Computed values

Crystal; Space group; System; Functional; Remark; Result; experimental value
MgZn5SSe5; #8; substitutional Ga impurity at the Zn site (site 1 of 5), 1 in 15; HSE; -; "calculated maximum gap around the Fermi energy 2.174 eV; calculated HOMO-LUMO gap 0.000 eV"; -
CaGa4O7; #15; substitutional B impurity at the Ga site (site 2 of 2), 1 in 16; LC-ωPBE; -; "calculated maximum gap around the Fermi energy 10.16 eV; calculated HOMO-LUMO gap 10.16 eV"; -
double perovskite Pb2CoTeO6; #12; -; HSE; -; "calculated maximum gap around the Fermi energy 3.331 eV; calculated HOMO-LUMO gap 3.331 eV; largest on-site spin moment 2.712 μB"; Pb2CoTeO6 (monoclinic ordered double perovskite, P21/c): ordered moment 2.43 μB (for Co, 5 K, neutron powder diffraction)
Ba2AuO2Br; #166; substitutional S impurity at the Br site, 1 in 4; GGA-PBEsol; -; "calculated maximum gap around the Fermi energy 2.131 eV; calculated HOMO-LUMO gap 0.000 eV"; -
Sn5S6Se4; Cm; -; HSE06+D3(BJ); -; "calculated maximum gap around the Fermi energy 1.625 eV; calculated HOMO-LUMO gap 1.625 eV"; SnS1.2Se0.8 (alloy, P-3m1): band gap 1.71 eV (300 K, piezoreflectance)
H4CdCN2OCl2; P-1; S substituting for O, 1 in 4; HSE06+D3(BJ); -; "calculated maximum gap around the Fermi energy 4.362 eV; calculated HOMO-LUMO gap 4.362 eV"; -
Cd2Zn4STe5; P1; -; HSE; -; "calculated maximum gap around the Fermi energy 1.786 eV; calculated HOMO-LUMO gap 1.786 eV"; -
ZrBr2I2; #2; neutral Cu interstitial, 30-atom cell; vdW-DF2; -; "calculated maximum gap around the Fermi energy 1.455 eV; calculated HOMO-LUMO gap 0.294 eV"; -
Cd2Zn2Se3Te; #160; substitutional Cu impurity at the Cd site (site 1 of 2), 1 in 8; BEEF-vdW; -; "calculated maximum gap around the Fermi energy 0.538 eV; calculated HOMO-LUMO gap 0.000 eV"; -
YSc5AlN7; #8; substitutional O impurity at the N site (site 2 of 7), 1 in 14; HSE; -; "calculated maximum gap around the Fermi energy 1.206 eV; calculated HOMO-LUMO gap 0.000 eV"; -
Mg2SeTe; #160; neutral Se vacancy, 52-atom cell; HSE; -; "calculated maximum gap around the Fermi energy 2.120 eV; calculated HOMO-LUMO gap 2.120 eV"; -
Mg3Cd2HgTe6; #8; neutral Te vacancy (site 6 of 6), 36-atom cell; GGA-PBEsol; -; "calculated maximum gap around the Fermi energy 1.094 eV; calculated HOMO-LUMO gap 1.094 eV"; -
CsCr5S8; C2/m; -; HSE; not the ground state; "calculated maximum gap around the Fermi energy 1.654 eV; calculated HOMO-LUMO gap 1.654 eV; largest on-site spin moment 3.100 μB"; -
Mg2Pb5S7; #12; -; HSE; -; "calculated maximum gap around the Fermi energy 0.591 eV; calculated HOMO-LUMO gap 0.591 eV"; -
double perovskite strontium aluminum tantalate; #225; substitutional Hf impurity at the Sr site, 1 in 8; r²SCANh; -; "calculated maximum gap around the Fermi energy 3.417 eV; calculated HOMO-LUMO gap 1.565 eV"; -
cubic cadmium selenide; #216; substitutional Ti impurity at the Cd site, 1 in 16; HSE; -; "calculated maximum gap around the Fermi energy 1.040 eV; calculated HOMO-LUMO gap 0.560 eV; net magnetic moment of the simulation cell (spin only) 2 μB; largest on-site spin moment 1.661 μB"; undoped CdSe (zincblende, F-43m): band gap 1.67 eV
stannite-type Cu2ZnSiTe4; -; substitutional Br impurity at the Te site, 1 in 16; sX-LDA; -; "calculated maximum gap around the Fermi energy 0.478 eV; calculated HOMO-LUMO gap 0.478 eV; net magnetic moment of the simulation cell (spin only) 1 μB; largest on-site spin moment 0.198 μB"; undoped Cu2ZnSiTe4 (tetragonal, I-42m): band gap 1.47 eV
MgVO3; #63; -; HSEsol; doubtful; calculated maximum gap around the Fermi energy 3.917 eV; -
KAuH3; #139; substitutional Sr impurity at the K site, 1 in 8; AM05; -; "calculated maximum gap around the Fermi energy 1.244 eV; calculated HOMO-LUMO gap 0.000 eV"; -
gadolinium oxide (Gd2O3); #206; substitutional P impurity at the O site, 1 in 24; HSE; doubtful; calculated maximum gap around the Fermi energy 1.803 eV; undoped Gd2O3 (Ia-3): band gap 5.2 eV
InGaAl2N4; #38; -; rSCAN; -; "calculated maximum gap around the Fermi energy 2.136 eV; calculated HOMO-LUMO gap 2.136 eV"; -
Ba3Sb2O; #55; substitutional Sn impurity at the Sb site (site 1 of 2), 1 in 16; r²SCAN; doubtful: a missing or small moment may come from starting with too little spin, or none; "calculated maximum gap around the Fermi energy 0.344 eV; calculated HOMO-LUMO gap 0.000 eV"; -
O1-nickel dioxide; -; substitutional Sc impurity at the Ni site, 1 in 9; HSE06+D3(BJ); -; "calculated maximum gap around the Fermi energy 1.478 eV; calculated HOMO-LUMO gap 0.000 eV; net magnetic moment of the simulation cell (spin only) 1 μB; largest on-site spin moment 0.163 μB"; -
Mg3In2Ge3N8; P-4; Na substituting for Mg (site 1 of 2), 1 in 6; HSE; -; "calculated maximum gap around the Fermi energy 1.757 eV; calculated HOMO-LUMO gap 1.757 eV; net magnetic moment of the simulation cell (spin only) 1 μB; largest on-site spin moment 0.403 μB"; -
Hf3Zr2S6Se4; #156; neutral Hf vacancy (next to 6 S), 45-atom cell; HSE06+D3(BJ); -; "calculated maximum gap around the Fermi energy 0.870 eV; calculated HOMO-LUMO gap 0.870 eV"; -
AlB3P3As; #6; -; DFT-LDA; -; "calculated maximum gap around the Fermi energy 0.217 eV; calculated HOMO-LUMO gap 0.217 eV"; -
Cs2NaAlF6; #225; substitutional H impurity at the F site, 1 in 24; PBE0-1/3; -; "calculated maximum gap around the Fermi energy 8.355 eV; calculated HOMO-LUMO gap 8.355 eV"; -
LiNbO3-type lithium tantalate; -; substitutional Te impurity at the Ta site, 25% Te; HSE; doubtful: the cell isn't fully relaxed; "calculated maximum gap around the Fermi energy 2.628 eV; calculated HOMO-LUMO gap 0.659 eV; net magnetic moment of the simulation cell (spin only) 1 μB; largest on-site spin moment 0.173 μB"; undoped LiTaO3 (near-stoichiometric ferroelectric LiTaO3, R3c): optical gap 4.7 eV (UV-visible-NIR absorption)
Cd2HgS3; #8; substitutional Cl impurity at the S site (site 2 of 6), 1 in 18; r²SCAN; -; "calculated maximum gap around the Fermi energy 0.926 eV; calculated HOMO-LUMO gap 0.000 eV"; -
6H-ZnS; P63mc; -; r²SCANh; -; "calculated maximum gap around the Fermi energy 3.403 eV; calculated HOMO-LUMO gap 3.403 eV"; band gap 3.84 eV (6H)
LaBSiO5; #144; -; HSE; -; "calculated maximum gap around the Fermi energy 7.086 eV; calculated HOMO-LUMO gap 7.086 eV"; -
CsLi2BaBr5; #123; -; DFT-LDA; -; "calculated maximum gap around the Fermi energy 3.992 eV; calculated HOMO-LUMO gap 3.992 eV"; -